First-principles data

## La2LuO6Y (P3m1)
MACE-MPA-0 (machine-learned potential) results
volume: 15.0 Å3/atom

## Cl2Mn (C2/m)
rev-vdW-DF2 results
volume: 22.1 Å3/atom

## As3LiMg4 (P-6m2)
revPBE results
volume: 22.8 Å3/atom

## BiNbO4 (P-4m2)
DFT-r2SCAN results
volume: 12.5 Å3/atom
experiment: BiNbO4 (P-1): volume = 13.55 Å³/atom (diffraction)